Task: estimate the GFN1-xTB (tight binding) result for Al2 As1 In1 P2 [I$\bar{4}$m2] (-4.5% biaxial strain in the (110) plane, other dimensions held).
Answer: energy relative to the unstrained cell 48.63 meV/atom and mean in-plane stress, positive in tension -8.416 GPa

Q: What does DFT (r2SCAN) give for Ag2 Ge1 Mg1 Se4 [I$\bar{4}$] (+1.6% uniaxial strain along [100]) (remark: without LO-TO splitting)?
A: The highest zone-center phonon is 282 cm⁻¹.

Task: estimate the DFT (PBEsol) result for Be4 Mg2 S5 Se1 [P1].
Answer: hole mass (harmonic mean over directions) 0.578 m_e, shear modulus (Hill average) 38.05 GPa, Young's modulus (Hill average) 98.15 GPa, highest zone-centre vibration of the computed cell 566.0 cm⁻¹, energy of mixing from MgBe2Se3 and MgBe2S3 in the Cc structure 3.371 meV/atom and Poisson's ratio (Hill average) 0.290

Task: estimate the DFT (PBEsol) result for hexagonal Pd$_2$Ge (+3.6% shear strain between [0001] and [11-20]).
Answer: density of states within about 0.2 eV of the Fermi level 0.243 states/eV per atom, energy relative to the unstrained cell 5.316 meV/atom and shear stress 3.192 GPa

Q: What does rVV10 give for As4 O1 S3 [P1]?
A: The bulk modulus is 25 GPa.

Task: estimate the hybrid DFT (HSE06) result for Au4 Nb3 V1 [I4/mmm].
Answer: computed band gap 0.00 eV

Q: What does PBEsol+DMFT give for Ca1 Ni1 Se2 [Cmcm]?
A: The largest lasting moment of a d shell in the paramagnet is 0.204 μB, the largest instantaneous moment of a d shell is 0.967 μB and the mass enhancement of the quasiparticles is 1.541.

Task: estimate the WC result for Li2SnGeSe4 [Cm] (remark: doubtful: it includes the strain energy of another functional's geometry).
Answer: formation energy -0.68 eV per atom

Task: estimate the PET-MAD-S 1.6 (machine-learned potential) result for HfRuTi2N2 [Pm].
Answer: formation energy -1.12 eV per atom

Task: estimate the DFT (PBEsol) result for Al2 Ba1 H2 [P$\bar{3}$m1] (on the lattice of BaGa2H2) (remark: doubtful).
Answer: phonon-limited resistivity at 300 K 21.9 μΩ cm

Q: What does hybrid DFT (HSE06) give for Ag1 Co1 Nb1 [P6$_3$/mmc] (remark: doubtful)?
A: The formation energy is 0.31 eV per atom.

Task: estimate the hybrid DFT (HSE06) result for C3 Ge1 Si1 [R$\bar{3}$m].
Answer: computed smallest direct gap 1.716 eV

Q: What does r2SCAN-L give for C4 Nb2 Ta1 W1 [Pmm2] (on the lattice of TaWMo2C4)?
A: The density of states within about 0.2 eV of the Fermi level is 0.622 states/eV per atom.

Task: estimate the DFT (r2SCAN) result for cubic CdO2 [Pa-3] (-3.6% biaxial strain in the (110) plane).
Answer: energy relative to the unstrained cell 16.48 meV/atom and mean in-plane stress, positive in tension -5.822 GPa

Task: estimate the PET-OMat-S (machine-learned potential) result for C3 Hf2 Ta1 [P$\bar{3}$m1].
Answer: formation energy -0.92 eV per atom

Measurements on Nb2N (P-31m) find a formation enthalpy of -255.6 kJ/mol (298.15 K, combustion bomb calorimetry).
Task: estimate the DFT (PBEsol) result for beta-niobium subnitride [P$\bar{3}$1m].
Answer: formation energy -1.07 eV per atom

Q: What does DFT (PBEsol) give for Ag3 Ni1 Pd1 [P2/m] (at 4 GPa) (remark: without LO-TO splitting)?
A: The highest zone-center phonon is 252 cm⁻¹.

Q: What does r2SCAN+rVV10 give for Bi1 Nb1 O6 Sn2 [R3]?
A: The volume is 17.6 Å³ per atom.

Task: estimate the DFT (PBEsol) result for ordered GeS$_{0.5}$Te$_{0.5}$ [Cm] (-1% biaxial strain in the (001) plane).
Answer: volume 22.5 Å³ per atom

Q: What does rev-vdW-DF2 give for Ag1 Ga1 S1 Te1 [I2$_1$2$_1$2$_1$]?
A: The hole mass (harmonic mean over directions) is 0.518 m_e.

Task: estimate the Stillinger-Weber (force field) result for Cd3 S2 Te3 Zn2 [Imm2].
Answer: transverse speed of sound in a polycrystal 2.209 km/s and elastic Debye temperature 242.2 K

Task: estimate the N12-SX result for Cs2Li3I5 [C2/m] (at 8 GPa).
Answer: computed smallest direct gap 4.595 eV

Q: What does DFT-LDA give for As1 Ca1 Ga1 O1 [P6$_3$mc] (on the lattice of CaAlAsO)?
A: The mean electronic relative permittivity is 8.642, the long-wavelength refractive index (mean over directions) is 2.940 and the birefringence (extraordinary less ordinary index) is -0.835.

Q: What does r2SCAN+D4 give for As1 Ca2 K1 Rb1 Sb1 [P4mm] (remark: doubtful)?
A: The hole mass (harmonic mean over directions) is 1.697 m_e.

Task: estimate the DFT (PBEsol) result for Bi1 La1 Na2 S4 [P2/m].
Answer: mean electronic relative permittivity 6.680 and long-wavelength refractive index (mean over directions) 2.585

Q: What does DFT-LDA give for AgHg2ScSe4 [I-42m] (remark: without LO-TO splitting)?
A: The highest zone-center phonon is 282 cm⁻¹.

Task: estimate the EV93 result for ordered Ba$_{0.875}$Ca$_{0.125}$O [P$\bar{6}$m2].
Answer: hole mass (harmonic mean over directions) 1.000 m_e

Task: estimate the MACE-MPA-0 (machine-learned potential) result for Cd1 Ge1 Li2 Se2 Te2 [Fmm2].
Answer: lowest optical phonon at the zone centre (negative if imaginary) 41.38 cm⁻¹

Task: estimate the DFT (r2SCAN) result for Al1 As5 Ga2 In2 [R3m].
Answer: computed band gap 0.46 eV

Q: What does DFT (r2SCAN) give for I3 In1 Li2 [P$\bar{4}$m2] (at 4 GPa) (remark: without LO-TO splitting)?
A: The highest zone-center phonon is 427 cm⁻¹.

Task: estimate the HISS result for Ni3Zn3Al [R-3m].
Answer: lowest optical phonon at the zone centre (negative if imaginary) 92.90 cm⁻¹

Q: What does MN12-SX give for ordered Ge$_{0.5}$Si$_{0.5}$O$_2$ [Cmmm] (+0.8% biaxial strain in the (010) plane)?
A: The computed band gap is 5.00 eV.